Computed values

| Crystal | Symmetry | System | Theory | Remark | Result | experimental value |
|---|---|---|---|---|---|---|
| SnPt2O6 | - | atomically thin sheet | GGA-PBEsol | - | ionization potential (IP) 6.93 eV | - |
| Cu2ZnSnSeTe3 | Cm | neutral Cu vacancy (VCu), 32-atom cell, μi = μi(pure element) | r²SCAN | - | formation energy 0.42 eV | - |
| (11-20)-oriented Y3C2 surface | P-3m1 | 3.6 Å thick | SG4 | doubtful: it includes the strain energy of another functional's geometry | surface energy σ 1.31 J m⁻² | - |
| (100)-oriented CrB-type ScGa surface | - | 11.9 Å thick | r²SCAN+SOC | - | surface energy σ 1.65 J m⁻² | - |
| Sr5Ga5Bi | P-6m2 | neutral Sr vacancy (14-fold site), 33-atom cell | GGA-PBEsol | - | N(E) within ~0.4 eV of EF 0.323 states/eV per atom | - |
| NiPtBi2O8 | P2/m | neutral O vacancy (next to 2 Bi and 1 Pt), 24-atom cell | r²SCAN | - | N(E) within ~0.4 eV of EF 0.241 states/eV per atom; near-EF spin polarization -0.10 %; net spin magnetic moment per cell 3.405 μ_B; largest on-site spin moment 1.604 μ_B | - |
| MnHgSe2 | P6_3/mmc | neutral Hg vacancy (VHg), 32-atom cell, μi = μi(pure element) | GGA-PBEsol | - | formation energy 0.20 eV | - |
| ordered YSc0.5Al0.5N2 | I-4 | - | DD-r²SCANH | - | calculated largest spacing between adjacent energy levels near the Fermi level 3.715 eV; calculated highest occupied to lowest unoccupied eigenvalue gap 3.715 eV | - |
| InGa2B2Sb5 | Cm | neutral Cu at an interstitial site (Cu_i), 30 atoms per supercell | r²SCAN | - | N(E) within ~0.4 eV of EF 0.181 states/eV per atom | - |
| (10-11)-oriented Fe3Ga2 surface | R-3m | 12.5 Å thick | r²SCAN | - | ⟨dNN⟩ 2.460 Å; film thickness measured between the outermost atomic centers 12.20 Å; shortest nearest-neighbor distance 2.383 Å | - |
| AgCu3Au4Sn4 | C2/m | - | r²SCAN | - | cell volume per atom 18.7 A^3/atom | - |
| BiSF | P3m1 | atomically thin sheet, 1L nanosheet | rev-vdW-DF2 | doubtful | ionization potential (IP) 7.22 eV | - |
| TaRuCu4 | F-43m | - | DFT-LDA | doubtful: it includes the strain energy of another functional's geometry | enthalpy of formation -0.03 eV per atom | - |
| Zr3Te | - | (110) film, about 10 Å thick, with S for the outermost Te | HSE | - | calculated bandgap 0.00 eV | - |
| (100)-oriented Mg2Au2Ag3 surface | C2/m | 13.2 Å thick | r²SCAN | - | ⟨dNN⟩ 2.780 Å; film thickness measured between the outermost atomic centers 12.25 Å; shortest nearest-neighbor distance 2.715 Å | - |
| MgCd2SnO4 | Amm2 | - | HSE06+D3(BJ) | doubtful: a label or description may not fit the structure that was computed | calculated largest spacing between adjacent energy levels near the Fermi level 1.260 eV | - |
| MnP-type ZrTe | - | - | r²SCAN | - | lattice parameter a 7.436 Å; length of lattice vector b 3.811 Å; lattice parameter c 6.995 Å; density 7.333 g/cm³; ⟨dNN⟩ 2.884 Å; shortest nearest-neighbor distance 2.884 Å | a = 7.391, b = 3.772, c = 6.943 Å (293 K, diffraction, on the paper's own axes) |
| V4Ni5 | I4/mmm | Zn substituting for Ni (next to 8 Ni and 4 V), 1 in 15 | DFT-LDA | - | N(E) within ~0.4 eV of EF 1.143 states/eV per atom | - |
| ordered Hf2Se0.5S0.5 | P-6m2 | P-for-S substitution (PS), 1 out of 4 | r²SCAN | - | lattice parameter a 3.422 Å; lattice parameter c 11.96 Å; avg. dopant–NN distance (6 neighbors) 2.631 Å; relative change in volume per atom 0.529 % | - |
| TiV3Ru2Si4 | Amm2 | - | PET-OMat-S (machine-learned potential) | - | cell volume per atom 13.9 A^3/atom | - |
| (10-10)-oriented Rb2NaP surface | P6_3/mmc | 9.1 Å thick | sX-LDA | - | ionization potential (IP) 2.36 eV | - |
| Nb2WVS8 | Pmm2 | - | r²SCAN+D3(BJ) | - | density 5.013 g/cm³; ⟨dNN⟩ 2.409 Å; lattice parameter a 3.262 Å; length of lattice vector b 12.18 Å; lattice parameter c 5.645 Å; Nb–neighbour distance averaged over the 6 closest atoms 2.454 Å | - |
| HfAu4Ga | - | (100) slab, film thickness ca. 7 Å, Miller indices {110} referred to the underlying tetragonal lattice | HSE | doubtful | N(E) within ~0.2 eV of EF 0.367 states/eV per atom | - |
| Ag3Hg2In3Te6Se2 | P1 | - | r²SCAN | - | Se–neighbour distance averaged over the 4 closest atoms 2.675 Å | - |